At the r2SCAN level, Tl2CdGeS4 in I-42m shows a lowest optical phonon at the zone centre (negative if imaginary) of 15.78 cm⁻¹. At the MACE-MPA-0 (machine-learned potential) level, InScO3 in Imma shows a shear modulus (Hill average) of 72.58 GPa, a Young's modulus (Hill average) of 187.2 GPa, a Poisson's ratio (Hill average) of 0.290, a longitudinal speed of sound in a polycrystal of 6.713 km/s, a transverse speed of sound in a polycrystal of 3.653 km/s and an elastic Debye temperature of 520.2 K. According to HSE06, ScInSSe in R3m has a theoretical smallest direct gap of 2.003 eV. At the r²SCAN+D3(BJ)-ATM+SOC level, Hf2ZrVN4 in P-6m2 shows an energy of formation of -1.63 eV/atom. According to HSE06, CuAl2-type Fe2B (P = 16 GPa) has a theoretical band gap of 0.00 eV. Experimentally, Fe2B (I4/mcm) at ambient pressure has a band gap of 0 eV (a metal, no gap). According to evGW0@r²SCAN, Ba2AuP in R3m has a theoretical smallest direct gap of 1.390 eV. According to HSE12s, TiIrPdCu in F-43m has a volume of 13.9 Å³/atom. At the r2SCAN level, Hf2CS in R-3m shows a theoretical band gap of 0.00 eV. According to r²SCAN+SOC, VPt in P4/nmm has a density of states within about 0.4 eV of the Fermi level of 0.852 states/eV per atom. According to r²SCAN+D3(BJ)-ATM+SOC, Cu2InGaTe4 in I-42m has an energy of formation of -0.32 eV/atom. At the rev-vdW-DF2 level, SiBr4 in I-42m shows a volume of 33.4 Å³/atom. When SiBr4 (P21/c) is measured, the volume is 33.91 Å³/atom (147 K, diffraction). At the PET-OMAD-S (machine-learned potential) level, MgHg5S5Se in Cm shows a bulk modulus of 56 GPa. According to PBEsol+DMFT, BaNiSnGe2 in I4mm has a largest lasting moment of a d shell in the paramagnet of 0.046 μB, a largest instantaneous moment of a d shell of 0.975 μB and a mass enhancement of the quasiparticles of 1.117. According to rVV10, Y2SeO5 in Aem2 has a hole mass (harmonic mean over directions) of 1.941 m_e. According to LDA, Rb2SO2F4 in I4/mmm (remark: doubtful) has a hole mass (harmonic mean over directions) of 6.149 m_e. According to PBEsol, ordered FrCs3Te1.5Se0.5 in Fmm2 (remark: without LO-TO splitting) has a top optical phonon of 86 cm-1.